r2SCAN+rVV10 run on YRhGaSb3 [P4mm, #99] finished: mean atomic volume = 23.8 Å³ per atom
r2SCAN+rVV10 run on ZnGaTe2I [Cm, #8] finished: mean atomic volume = 32.0 Å³ per atom
r2SCAN+rVV10 run on BiGa3O6 [P21/c, #14] finished: mean atomic volume = 11.0 Å³ per atom
r2SCAN+U+rVV10 run on Sn2VO6 [P21/c, #14] finished: mean atomic volume = 11.2 Å³ per atom
DFT-r2SCAN run on PtTi4N3 [R-3m, #166] finished: mean atomic volume = 11.1 Å³ per atom
r2SCAN+rVV10 run on AgHg4SbTe3 [P-43m] finished: mean atomic volume = 31.7 Å³ per atom
DFT-r2SCAN run on CaMnTiN3 [Pmmn] finished: mean atomic volume = 11.6 Å³ per atom
r2SCAN+rVV10 run on YSnVS5 [C2/m, #12] finished: mean atomic volume = 22.6 Å³ per atom
r2SCAN+rVV10 run on RuSb [P63/mmc, #194] finished: mean atomic volume = 18.8 Å³ per atom; vs experiment: RuSb (Pnma): volume = 18.15 Å³/atom (diffraction)
DFT-r2SCAN run on Ba3MoS6 [Cmc21, #36] finished: mean atomic volume = 33.9 Å³ per atom
DFT-r2SCAN run on SrHfSnS5 [P21, #4] finished: mean atomic volume = 24.1 Å³ per atom
r2SCAN+U+rVV10 run on Bi3NiO6 [P1, #1] finished: mean atomic volume = 15.1 Å³ per atom
DFT-r2SCAN run on Na3Os5Pb2 [P-3m1, #164] finished: mean atomic volume = 22.0 Å³ per atom
r2SCAN+rVV10 run on Al2TiTe5 [P21/m, #11] finished: mean atomic volume = 31.5 Å³ per atom
DFT-r2SCAN run on GaCr2VN2 [Cmcm] finished: mean atomic volume = 10.8 Å³ per atom
DFT-r2SCAN run on Zn3In2N4 [P3m1, #156] finished: mean atomic volume = 14.2 Å³ per atom
r2SCAN+rVV10 run on BaGa4C5 [P-1, #2] finished: mean atomic volume = 16.3 Å³ per atom
DFT-r2SCAN run on Ba3Sc2N4 [C2/c, #15] finished: mean atomic volume = 20.3 Å³ per atom
DFT-r2SCAN run on Ni7B [Pnma, #62] finished: mean atomic volume = 9.9 Å³ per atom
r2SCAN+U+rVV10 run on TiSO4 [Fmm2, #42] finished: mean atomic volume = 19.2 Å³ per atom
DFT-r2SCAN run on ZrTe [I41md, #109] finished: mean atomic volume = 24.3 Å³ per atom; vs experiment: ZrTe (P-6m2): volume = 23.68 Å³/atom (diffraction)
r2SCAN+U run on BaSrTiF6 [Pc, #7] finished: mean atomic volume = 15.7 Å³ per atom
DFT-r2SCAN run on PtGeO3 [Pnma, #62] finished: mean atomic volume = 11.7 Å³ per atom
r2SCAN+rVV10 run on GeIrF8 [P21212, #18] finished: mean atomic volume = 11.9 Å³ per atom